compound	space group	theory	volume [Å³/atom]	measured
ordered Hf0.5Ti0.5Si	P2_1/m	DFT (PBE)	16.2	-
SnGeO4	P-421m	PBE+D3(BJ)	11.1	-
Ti2TaNi2PdGe3	Amm2	PET-OMat-S (machine-learned potential)	14.7	-
InGa5Se6	Cm	PBE+D3(BJ)	25.3	-
Ge4STeSe2	Pm	DFT-LDA	22.3	-
Tl3AsSe2S	Cm	DFT (PBE)	31.2	-
Pb3ZrHf2O9	Cm	DFT (PBE)	14.8	-
B1 ScP	-	PET-MAD-S 1.6 (machine-learned potential)	18.9	volume = 18.74 Å³/atom (diffraction)